DFT results

Within HSE06, Rb₂TaNbO₆ (rubidium tantalum niobium oxide) (space group Imm2) (+1.12% shear strain between [010] and [100]) (remark: doubtful) is found to have a hole mass (harmonic mean over directions) of 1.602 m_e.
Within PBEsol, intermetallic Co₂PtNi (space group P4/mmm) (-2.4% biaxial strain in the (001) plane, other dimensions held) is found to have a mean distance to the nearest neighbour of 2.470 Å, a shortest distance from Pt to its first shell of neighbours of 2.470 Å and a longest distance from Pt to its first shell of neighbours of 2.527 Å.
AlAs₄GaIn₈P₆ (space group C2) was studied in PBEsol, where its formation energy equals -0.23 eV/atom.
intermetallic NaCaTlSn (space group F-43m) was studied in PBEsol (remark: without LO-TO splitting), where its highest zone-center phonon equals 166 cm-1.
Cd4HgSTe4 (space group R3m) was studied in HSE06, where its theoretical smallest direct gap equals 0.716 eV and its hole mass (harmonic mean over directions) equals 0.182 m_e.
Within WC, Al₂BiIn₈P₈Sb (space group Pm) (-1% biaxial strain in the (010) plane) is found to have a theoretical band gap of 0.00 eV.
intermetallic IrMn (space group P4/mmm) (+2.4% shear strain between [110] and [001]) was studied in BEEF-vdW, where its density of states within about 0.4 eV of the Fermi level equals 1.098 states/eV per atom, its largest spin moment on one atom equals 2.581 μB, its energy relative to the unstrained cell equals 4.453 meV/atom and its shear stress equals 4.410 GPa.
Within r²SCAN-L, MnTe (manganese telluride) (space group P4/nmm) (on the lattice of CoTe) is found to have a magnetic moment of 1.16 μB/atom.
C₁₇H₁₃F₃O₅S (space group P-1) (at 2 GPa) was studied in r²SCAN+D3(BJ), where its volume equals 9.0 Å³/atom. Experimentally, C17H13F3O5S (P-1) at ambient pressure has a volume of 10.85 Å³/atom (273 K, diffraction).
Mn₃B₂ (manganese boride) (space group P4/mbm) (at 6 GPa) was studied in PBEsol, where its magnetic moment equals 0.72 μB/atom.
Within DD-r²SCANH, BaLaNO (space group R3m) (-2.4% biaxial strain in the (0001) plane) is found to have a theoretical smallest direct gap of 1.963 eV.
CsK₂TlCl₄ (cesium potassium thallium chloride) (space group P2/m) (+1% biaxial strain in the (010) plane) was studied in PBEsol, where its hole mass (harmonic mean over directions) equals 1.772 m_e, its median energy of the optical transitions equals 8.602 eV, its energy relative to the unstrained cell equals 0.507 meV/atom and its mean in-plane stress, positive in tension equals 0.296 GPa.
Within SevenNet-l3i5 (machine-learned potential), Y₂O (yttrium oxide) (space group P-3m1) (on the lattice of Sc2O) is found to have an elastic constant C11 of 170.4 GPa, an elastic constant C12 of 76.12 GPa, an elastic constant C13 of 125.2 GPa, an elastic constant C33 of 88.14 GPa and an elastic constant C44 of 25.76 GPa.
SrPd₄O₈ (strontium palladium oxide) (space group R-3m) (+3% biaxial strain in the (0001) plane, other dimensions held) was studied in PBEsol (remark: doubtful: the average over energy may be far from the value at the Fermi level itself, and can even change the other way), where its density of states within about 0.4 eV of the Fermi level equals 0.735 states/eV per atom.
AgB₂LiS₄ (space group I-4) was studied in PET-MAD-S 1.6 (machine-learned potential), where its elastic constant C44 equals 45.58 GPa, its Poisson's ratio (Hill average) equals 0.304, its longitudinal speed of sound in a polycrystal equals 5.985 km/s, its transverse speed of sound in a polycrystal equals 3.177 km/s and its elastic Debye temperature equals 423.6 K.
Within PBEsol, Mn2Fe3Pt2Ni (space group Pmm2) (remark: not the ground state) is found to have a largest spin moment on one atom of 2.974 μB.